{"formula": "Fe17InO24", "sg": "Imm2", "xc": "r2SCAN+U", "Fe–O nearest-neighbor distance [angstrom]": 1.87, "In–O nearest-neighbor distance [angstrom]": 2.05}
{"formula": "alpha-gallium(III) phosphate", "xc": "r2SCAN", "r2SCAN band gap without spin-orbit coupling [eV]": 5.41, "measured": "band gap = 7.1 eV"}
{"formula": "triclinic C₁₀H₁₀F₂S₂", "sg": "P1̄, No. 2", "xc": "r2SCAN+rVV10", "occupation n_2p per C atom": 2.8, "carbon 2p band centre (filled states only, valence band top at zero) [eV]": -5.63, "occupation n_1s per H atom": 0.7, "hydrogen 1s band centre (filled states only, valence band top at zero) [eV]": -6.03, "occupation n_3p per S atom": 4.0, "sulfur 3p band centre (filled states only, valence band top at zero) [eV]": -2.42}
{"formula": "hexagonal PaCuGe", "sg": "P6̄m2, No. 187", "xc": "r2SCAN", "ε_2 at 0.5 eV excluding the intraband (Drude) term": 73, "ε_2 at 0.75 eV excluding the intraband (Drude) term": 31, "ε_2 at 1 eV excluding the intraband (Drude) term": 25, "ε_2 at 1.25 eV excluding the intraband (Drude) term": 24, "ε_2 at 1.5 eV excluding the intraband (Drude) term": 24, "ε_2 at 2 eV excluding the intraband (Drude) term": 25}
{"formula": "CN3SO2F3", "sg": "P21/c", "xc": "r2SCAN+rVV10 shifted to the HSE06 gap", "refractive index in the long-wavelength limit": 1.60, "ε_∞": 2.57, "n(589 nm)": 1.62, "long-wavelength refractive-index anisotropy": 0.306, "birefringence value (Δn) at λ = 589 nm": 0.332, "Abbe's number": 43}
{"formula": "tetragonal CaY₃Mn₄Si₄", "sg": "P4mm, No. 99", "xc": "r2SCAN", "max. atomic-sphere spin moment m_s [μB]": 3.62, "mean spin splitting ⟨ΔE_s⟩ of the filled bands (topmost 1 eV) [eV]": 0.054, "avg. spin splitting (CBM to CBM + 1 eV) [eV]": 0.094, "max. current spin polarization P_max [%]": 27, "stabilization energy of the best altermagnetic state over the best competing magnetic state [meV per magnetic atom]": 11}
{"formula": "rhombohedral HgZr₄(PO₄)₆", "sg": "R3̄, No. 148", "xc": "r2SCAN", "occupation n_5d per Hg atom": 9.9, "mercury 5d band centre (filled states only, valence band top at zero) [eV]": -4.95, "occupation n_4d per Zr atom": 1.7, "zirconium 4d band centre (filled states only, valence band top at zero) [eV]": -3.92, "occupation n_3p per P atom": 1.0, "phosphorus 3p band centre (filled states only, valence band top at zero) [eV]": -5.01}
{"formula": "tetragonal Sc₅Rh₄In", "sg": "P4/mmm, No. 123", "xc": "r2SCAN", "ρ × λ (worst axis) [×10⁻¹⁶ Ω m²]": 20.2}